{"formula": "tantalum iridium ruthenium germanide Ta2Ir5RuGe4", "sg": "I4/mmm", "case": "ε_biax = +1.6% in the (001) plane", "xc": "DFT (r2SCAN)", "a-axis length [Å]": 4.176, "unit cell dimension c [Å]": 20.47, "mass per unit volume [g/cm^3]": 15.95, "mean NN distance [Å]": 2.636, "shortest center-to-vertex distance in the Ir coordination polyhedron [Å]": 2.573, "distance from Ir to its farthest first-shell neighbor [Å]": 3.108}
{"formula": "Cd5OTe4", "sg": "I-4m2", "case": "at 1 GPa", "xc": "DFT (r2SCAN)", "a-axis length [Å]": 4.468, "unit cell dimension c [Å]": 29.62, "mass per unit volume [g/cm^3]": 6.115, "mean NN distance [Å]": 2.654, "shortest center-to-vertex distance in the Te coordination polyhedron [Å]": 2.798, "distance from Te to its farthest first-shell neighbor [Å]": 2.825}
{"formula": "ordered MgZnSi0.5Ge0.5O4", "sg": "Cm", "xc": "DFT-PBEsol", "a-axis length [Å]": 10.33, "cell length b [Å]": 6.014, "unit cell dimension c [Å]": 6.893, "mass per unit volume [g/cm^3]": 4.228, "mean NN distance [Å]": 1.776, "β angle of the conventional unit cell [deg]": 131.5}
{"formula": "manganese hafnium silicide Mn2Hf3Si4", "sg": "C2/m", "case": "ε_biax = +0.75% in the (001) plane", "xc": "DFT (r2SCAN)", "a-axis length [Å]": 9.714, "cell length b [Å]": 4.012, "unit cell dimension c [Å]": 7.487, "mass per unit volume [g/cm^3]": 9.168, "mean NN distance [Å]": 2.418, "shortest center-to-vertex distance in the Mn coordination polyhedron [Å]": 2.255}
{"formula": "Y-Ir-Au compound Y4Ir3Au", "sg": "P4/mmm", "case": "at 1.5 GPa", "xc": "DFT (r2SCAN)", "a-axis length [Å]": 3.384, "unit cell dimension c [Å]": 14.31, "mass per unit volume [g/cm^3]": 11.44, "mean NN distance [Å]": 2.956, "shortest center-to-vertex distance in the Y coordination polyhedron [Å]": 2.924, "distance from Y to its farthest first-shell neighbor [Å]": 3.457}
{"formula": "lanthanum nickel germanide LaNi4Ge", "sg": "Cmmm", "xc": "DFT-PBEsol", "a-axis length [Å]": 5.123, "cell length b [Å]": 8.344, "unit cell dimension c [Å]": 4.001, "mass per unit volume [g/cm^3]": 8.666, "mean NN distance [Å]": 2.498}
{"formula": "Zr-Zn-Al compound Zr2Zn3Al3", "sg": "Pmmm", "case": "ε_biax = -1.5% in the (100) plane", "xc": "DFT (r2SCAN)", "a-axis length [Å]": 4.086, "cell length b [Å]": 4.016, "unit cell dimension c [Å]": 7.924, "mass per unit volume [g/cm^3]": 5.869, "mean NN distance [Å]": 2.817, "shortest center-to-vertex distance in the Zn coordination polyhedron [Å]": 2.811}
{"formula": "Gd-Ga compound GdGa2", "sg": "P6/mmm", "case": "+3% [1-100] uniaxial strain", "observed": "unstrained GdGa2 (AlB2 type, P6/mmm): a = 4.223, c = 4.137 Å", "xc": "DFT-PBEsol", "a-axis length [Å]": 4.279, "unit cell dimension c [Å]": 4.006, "mass per unit volume [g/cm^3]": 7.884, "mean NN distance [Å]": 2.676, "shortest center-to-vertex distance in the Ga coordination polyhedron [Å]": 2.441, "distance from Ga to its farthest first-shell neighbor [Å]": 2.471}
{"formula": "Cu4P3S4", "sg": "P-1", "case": "-2.4% biaxial strain in the (001) plane", "xc": "DFT (r2SCAN)", "a-axis length [Å]": 6.184, "cell length b [Å]": 6.692, "unit cell dimension c [Å]": 10.38, "mass per unit volume [g/cm^3]": 4.043, "mean NN distance [Å]": 2.140, "shortest center-to-vertex distance in the Cu coordination polyhedron [Å]": 2.180}
{"formula": "Pd3SeS5", "sg": "R3", "xc": "r2SCAN+D3(BJ)", "a-axis length [Å]": 6.209, "unit cell dimension c [Å]": 14.37, "mass per unit volume [g/cm^3]": 5.798, "mean NN distance [Å]": 2.405, "shortest center-to-vertex distance in the Se coordination polyhedron [Å]": 2.490, "distance from Se to its farthest first-shell neighbor [Å]": 2.490}
{"formula": "gold tin antimonide Au2SnSb2", "sg": "R-3m", "xc": "DFT (r2SCAN)", "a-axis length [Å]": 4.146, "unit cell dimension c [Å]": 24.28, "mass per unit volume [g/cm^3]": 10.42, "mean NN distance [Å]": 2.851, "shortest center-to-vertex distance in the Sb coordination polyhedron [Å]": 2.857, "distance from Sb to its farthest first-shell neighbor [Å]": 3.052}
{"formula": "ScAl3N4", "sg": "Amm2", "case": "Amm2 order", "xc": "DFT (r2SCAN)", "a-axis length [Å]": 3.174, "cell length b [Å]": 6.389, "unit cell dimension c [Å]": 9.013, "mass per unit volume [g/cm^3]": 3.306, "mean NN distance [Å]": 1.915}
{"formula": "Hf2MnCo3", "sg": "R-3m", "xc": "DFT-PBEsol", "a-axis length [Å]": 4.878, "unit cell dimension c [Å]": 11.51, "mass per unit volume [g/cm^3]": 12.37, "mean NN distance [Å]": 2.509, "shortest center-to-vertex distance in the Hf coordination polyhedron [Å]": 2.767, "distance from Hf to its farthest first-shell neighbor [Å]": 2.965}
{"formula": "In3GaP2As2", "sg": "Cmm2", "xc": "hybrid DFT (HSE06)", "a-axis length [Å]": 8.318, "cell length b [Å]": 8.346, "unit cell dimension c [Å]": 5.896, "mass per unit volume [g/cm^3]": 5.079, "mean NN distance [Å]": 2.486}
{"formula": "Xe", "sg": "P63/mmc", "case": "at 4 GPa", "observed": "Xe (P63/mmc): a = 4.34 Å (film, 26 K); Xe (fcc, Fm-3m) at ambient pressure: density 3.77 g/cm³", "xc": "HSE06+D3", "a-axis length [Å]": 3.931, "unit cell dimension c [Å]": 6.421, "mass per unit volume [g/cm^3]": 5.073, "mean NN distance [Å]": 3.931, "shortest center-to-vertex distance in the Xe coordination polyhedron [Å]": 3.931, "distance from Xe to its farthest first-shell neighbor [Å]": 3.932}
{"formula": "PbCdSn2TeSe3", "sg": "Pmmm", "xc": "DFT (r2SCAN)", "a-axis length [Å]": 4.305, "cell length b [Å]": 6.045, "unit cell dimension c [Å]": 8.589, "mass per unit volume [g/cm^3]": 6.846, "mean NN distance [Å]": 2.982}
{"formula": "copper zinc oxide Cu2ZnO4", "sg": "I41/a", "case": "ε_biax = -2.4% in the (001) plane", "xc": "DFT (r2SCAN)", "a-axis length [Å]": 5.220, "unit cell dimension c [Å]": 9.660, "mass per unit volume [g/cm^3]": 6.472, "mean NN distance [Å]": 1.855, "shortest center-to-vertex distance in the Cu coordination polyhedron [Å]": 1.818, "distance from Cu to its farthest first-shell neighbor [Å]": 1.841}
{"formula": "SiP2O6F2", "sg": "P-3", "case": "ε_biax = -0.75% in the (0001) plane", "xc": "HSE06+D3", "a-axis length [Å]": 4.714, "unit cell dimension c [Å]": 6.616, "mass per unit volume [g/cm^3]": 2.922, "mean NN distance [Å]": 1.530, "shortest center-to-vertex distance in the Si coordination polyhedron [Å]": 1.757, "distance from Si to its farthest first-shell neighbor [Å]": 1.757}
{"formula": "W2TiS5Te", "sg": "Cm", "case": "ε_biax = -0.5% in the (001) plane", "xc": "HSE06+D3", "a-axis length [Å]": 15.98, "cell length b [Å]": 3.231, "unit cell dimension c [Å]": 7.487, "mass per unit volume [g/cm^3]": 6.586, "mean NN distance [Å]": 2.413, "shortest center-to-vertex distance in the Te coordination polyhedron [Å]": 2.710}
{"formula": "ordered Ba2Sn0.75Ge0.25P2", "sg": "P1", "xc": "DFT (r2SCAN)", "a-axis length [Å]": 7.671, "cell length b [Å]": 8.763, "unit cell dimension c [Å]": 9.723, "mass per unit volume [g/cm^3]": 4.671, "mean NN distance [Å]": 2.743, "shortest center-to-vertex distance in the P coordination polyhedron [Å]": 2.304}
{"formula": "hafnium titanium telluride HfTi2Te6", "sg": "P-31m", "case": "ε_biax = -2.4% in the (0001) plane", "xc": "r2SCAN+D3(BJ)", "a-axis length [Å]": 6.508, "unit cell dimension c [Å]": 6.738, "mass per unit volume [g/cm^3]": 6.987, "mean NN distance [Å]": 2.774, "shortest center-to-vertex distance in the Hf coordination polyhedron [Å]": 2.829, "distance from Hf to its farthest first-shell neighbor [Å]": 2.829}
{"formula": "nickel antimonide Ni3Sb4", "sg": "C2/m", "case": "at 5 GPa", "xc": "DFT (r2SCAN)", "a-axis length [Å]": 12.11, "cell length b [Å]": 3.972, "unit cell dimension c [Å]": 5.369, "mass per unit volume [g/cm^3]": 8.824, "mean NN distance [Å]": 2.557, "shortest center-to-vertex distance in the Sb coordination polyhedron [Å]": 2.517}
{"formula": "L10 NiFe", "observed": "a = 2.533, c = 3.582 Å (tetrataenite, tetraauricupride type, primitive tetragonal cell, Z=1); NiFe (tetrataenite, P4/mmm): density 8.28 g/cm³", "xc": "DFT-PBEsol", "remark": "not the ground state", "a-axis length [Å]": 2.456, "unit cell dimension c [Å]": 3.518, "mass per unit volume [g/cm^3]": 8.967, "mean NN distance [Å]": 2.456, "shortest center-to-vertex distance in the Fe coordination polyhedron [Å]": 2.456, "distance from Fe to its farthest first-shell neighbor [Å]": 2.472}
{"formula": "SnV2S5Te", "sg": "P3m1", "case": "ε_biax = +0.5% in the (0001) plane", "xc": "r2SCAN+D3(BJ)", "a-axis length [Å]": 3.421, "unit cell dimension c [Å]": 18.14, "mass per unit volume [g/cm^3]": 4.593, "mean NN distance [Å]": 2.487, "shortest center-to-vertex distance in the V coordination polyhedron [Å]": 2.354, "distance from V to its farthest first-shell neighbor [Å]": 2.434}
{"formula": "SbTe", "sg": "P-3m1", "observed": "a = 4.26, c = 23.9 Å (BiSe type)", "xc": "rev-vdW-DF2", "a-axis length [Å]": 4.334, "unit cell dimension c [Å]": 23.91, "mass per unit volume [g/cm^3]": 6.388, "mean NN distance [Å]": 3.044}
{"formula": "Zr2TaS5Te", "sg": "Cm", "xc": "r2SCAN+D3(BJ)", "a-axis length [Å]": 18.76, "cell length b [Å]": 3.588, "unit cell dimension c [Å]": 6.215, "mass per unit volume [g/cm^3]": 5.170, "mean NN distance [Å]": 2.540, "β angle of the conventional unit cell [deg]": 90.22}
{"formula": "C4H6I2N2Zn", "sg": "Cmcm", "observed": "a = 8.705, b = 11.391, c = 10.512 Å (220 K, diffraction, on the paper's own axes)", "xc": "r2SCAN+D3(BJ)", "a-axis length [Å]": 8.641, "cell length b [Å]": 11.05, "unit cell dimension c [Å]": 10.61, "mass per unit volume [g/cm^3]": 2.631, "mean NN distance [Å]": 1.360, "shortest center-to-vertex distance in the H coordination polyhedron [Å]": 1.088}
{"formula": "C3I3P3", "sg": "R-3c", "case": "at 3 GPa", "xc": "HSE06+D3", "a-axis length [Å]": 8.623, "unit cell dimension c [Å]": 19.78, "mass per unit volume [g/cm^3]": 3.986, "mean NN distance [Å]": 1.835, "⟨d⟩ from the P site to its 2 NNs [Å]": 1.706}
{"formula": "Sr-Cd-Hg compound SrCd2Hg6", "sg": "Immm", "xc": "DFT-PBEsol", "remark": "doubtful: the k-mesh, or the interpolation on it, may be too coarse", "a-axis length [Å]": 3.820, "cell length b [Å]": 8.322, "unit cell dimension c [Å]": 13.97}
{"formula": "Y4SnSbS2", "sg": "P2/m", "case": "ε_biax = -0.8% in the (010) plane", "xc": "DFT (r2SCAN)", "a-axis length [Å]": 7.150, "cell length b [Å]": 4.192, "unit cell dimension c [Å]": 7.177, "mass per unit volume [g/cm^3]": 5.406, "mean NN distance [Å]": 2.892, "shortest center-to-vertex distance in the S coordination polyhedron [Å]": 2.846}
{"formula": "GaIn3AlN5", "sg": "R3m", "case": "-1.5% uniaxial strain along [11-20]", "xc": "hybrid DFT (HSE06)", "a-axis length [Å]": 3.368, "unit cell dimension c [Å]": 41.69, "mass per unit volume [g/cm^3]": 6.286, "mean NN distance [Å]": 2.012, "shortest center-to-vertex distance in the Ga coordination polyhedron [Å]": 1.919, "distance from Ga to its farthest first-shell neighbor [Å]": 2.041}
{"formula": "silver copper gallium telluride AgCu2GaTe4", "sg": "Fmm2", "xc": "DFT (r2SCAN)", "a-axis length [Å]": 8.625, "cell length b [Å]": 8.630, "unit cell dimension c [Å]": 11.84, "mass per unit volume [g/cm^3]": 6.145, "mean NN distance [Å]": 2.585}